Q: What does r2SCAN give for Al$_{3}$InSb$_{4}$ in Pmc2$_{1}$?
A: The volume is 30.8 Å³ per atom.

Task: estimate the r2SCAN result for the (210) PtZn$_{3}$ surface in Pm$\bar{3}$n.
Answer: surface energy 1.26 J/m²

Q: What does r2SCAN give for Fe13Al in P4/mmm?
A: The formation energy is -0.04 eV per atom.

Experiment gives Li3VO4 (Pmn21) a volume of 10.65 Å³/atom (diffraction).
Task: estimate the PBEsol result for beta-lithium orthovanadate.
Answer: volume 10.5 Å³ per atom

Q: What does r2SCAN+rVV10 give for CuLiMg$_{2}$Na$_{2}$Te$_{4}$ in C2/m?
A: The magnetic moment is 0.00 μB per atom.

Task: estimate the r2SCAN+U result for MoO$_{7}$Si$_{2}$ in Pnnm.
Answer: volume 15.7 Å³ per atom

Q: What does r2SCAN give for Sb$_{2}$SiZr$_{6}$ in Immm?
A: The magnetic moment is 0.00 μB per atom.

Q: What does vdW-DF-cx give for Mo2ReSi in P42/mmc?
A: The formation energy is -0.20 eV per atom.

Q: What does the study of a defect in HSE06 (with r2SCAN's lattice and size correction) give for nickel replacing titanium (NiTi) in AlGaN$_{4}$TiZn in Pc?
A: The defect's donor level by HSE06, below the conduction-band bottom is 3.97 eV, the defect's acceptor level by HSE06, above the valence-band top is 0.84 eV and the defect's deepest level by HSE06, from the nearer band edge is 1.64 eV.

Task: estimate the a fit to the RPA's screening (on r2SCAN's bands) result for AgBa$_{18}$F$_{17}$N$_{6}$ in P1.
Answer: inverse range of the screening 1.21 Å⁻¹

Task: estimate the r2SCAN result for Ta2W4PdAu in Pmma.
Answer: bulk modulus 262 GPa

Q: What does r2SCAN+rVV10 give for Ag$_{5}$Cs$_{10}$MnTa$_{4}$Te$_{20}$ in Fdd2?
A: The volume is 40.1 Å³ per atom.

Task: estimate the r2SCAN result for ZrTiIn2 in I4/mmm.
Answer: volume 20.6 Å³ per atom

Task: estimate the LDA result for AlCr$_{2}$N$_{3}$ in P$\bar{3}$m1 (compare: mixture).
Answer: volume in LDA 8.10 Å³ per atom, formation energy in LDA -0.989 eV per atom and largest moment on an atom in LDA 1.73 μB

Q: What does r2SCAN+rVV10 give for CsHfSb$_{7}$Sn$_{7}$V$_{12}$ in P$\bar{6}$m2?
A: The shear modulus is 44 GPa and the Young's modulus is 105 GPa.

Q: What does r2SCAN give for a neutral nitrogen monovacancy (VN) in N$_{8}$Pr$_{5}$Th$_{3}$ in R$\bar{3}$m (N-rich)?
A: The formation energy is 3.91 eV.